DFT results

r2SCAN0 run on InBiO₄ (P2/c, No. 13) finished: theoretical lowest direct bandgap = 2.106 eV
PBE0-1/3 run on InGa₃Te₂S₂ (P3m1, No. 156), external pressure of 1.5 GPa finished: theoretical lowest direct bandgap = 1.853 eV
DFT (LDA) run on LaInF₆ (Fm-3m, No. 225), +2% equibiaxial strain in (001) finished: theoretical lowest direct bandgap = 5.633 eV
DFT-HSE06 run on ZnHg3Te4 (Amm2) finished: theoretical lowest direct bandgap = 0.379 eV
DD-RSH-CAM run on AuAsO₂ (P2₁/m, No. 11), -1.6% equibiaxial strain in (001) finished: theoretical lowest direct bandgap = 3.126 eV
DFT-HSE06 run on In₃AlAs₂Sb₂ (Pmm2, No. 25) finished: theoretical lowest direct bandgap = 0.568 eV
DFT-HSE06 run on MgZnO2 (P-6m2), +2% biaxial strain in the (10-10) plane finished: theoretical lowest direct bandgap = 3.489 eV; vs experiment: MgZnO2 (alloy, P63mc): band gap 4.5 eV (film)
DFT-HSE06 run on α-BeO, +1.5% (11-20) biaxial strain, out-of-plane dimension fixed finished: theoretical lowest direct bandgap = 9.172 eV; vs experiment: unstrained BeO (wurtzite, P63mc): band gap 10.5 eV (approximate value)
DFT-HSE06 run on SnGeS₄ (I-4, No. 82), +1.5% equibiaxial strain in (100) finished: theoretical lowest direct bandgap = 3.327 eV
evGW0@r2SCAN run on ZrS2 (R-3m), +1.5% biaxial strain in the (0001) plane finished: theoretical lowest direct bandgap = 2.684 eV
DFT-HSE06 run on Ga₃AlN₄ (I-42m, No. 121), -3% strain applied along the [001] axis finished: theoretical lowest direct bandgap = 3.616 eV; vs experiment: Ga3AlN4 (alloy, P63mc): band gap 3.95 eV (film, 106 nm, 300 K, spectroscopic ellipsometry)
B3PW91 run on GaIn₃As₃Sb (P3m1, No. 156) (remark: doubtful: the run may have ended in a false, metastable or unconverged electronic or spin state) finished: theoretical lowest direct bandgap = 0.486 eV
HISS run on MgCdHg₃Se₅ (R3m, No. 160) finished: theoretical lowest direct bandgap = 0.860 eV
MGGAC run on MgZn₇O₈ (P3m1, No. 156), +3% (0001) biaxial strain, out-of-plane dimension fixed finished: theoretical lowest direct bandgap = 1.579 eV
vdW-DF3-opt1 run on GaAl₂N₃ (Immm, No. 71), +0.75% equibiaxial strain in (010) finished: theoretical lowest direct bandgap = 2.571 eV; vs experiment: GaAl2N3 (alloy, P63mc): band gap 4.87 eV (film, optical transmittance and reflectance)
DFT-HSE06 run on Ag₂AlF₅ (Immm, No. 71) finished: theoretical lowest direct bandgap = 3.591 eV
DFT-HSE06 run on BaLaO₂Cl (P4mm, No. 99) finished: theoretical lowest direct bandgap = 4.906 eV
DFT-PBEsol run on AsNbO₄ (Cmc2₁, No. 36) finished: theoretical lowest direct bandgap = 2.404 eV
HISS run on Al₃InPAsSb₂ (Amm2, No. 38), at the lattice parameters of Al₃GaPAsSb₂ finished: theoretical lowest direct bandgap = 1.474 eV
CAM-B3LYP run on HfSnS₄ (P-3m1, No. 164), +1.5% equibiaxial strain in (0001) finished: theoretical lowest direct bandgap = 5.479 eV
rev-vdW-DF2 run on SO₂ (Aea2, No. 41), external pressure of 3 GPa finished: theoretical lowest direct bandgap = 2.929 eV
DFT-HSE06 run on CaSe₃ (Aea2, No. 41), at the lattice parameters of CaS₃ finished: theoretical lowest direct bandgap = 0.728 eV
TASK run on YInV2O8 (I-4) finished: theoretical lowest direct bandgap = 2.889 eV
PBE0-1/3+SOC run on BiTeF (P63mc), +2% biaxial strain in the (0001) plane, other dimensions held finished: theoretical lowest direct bandgap = 2.283 eV, strain energy = 6.225 meV/atom, average in-plane normal stress (+ tensile, − compressive) = 1.661 GPa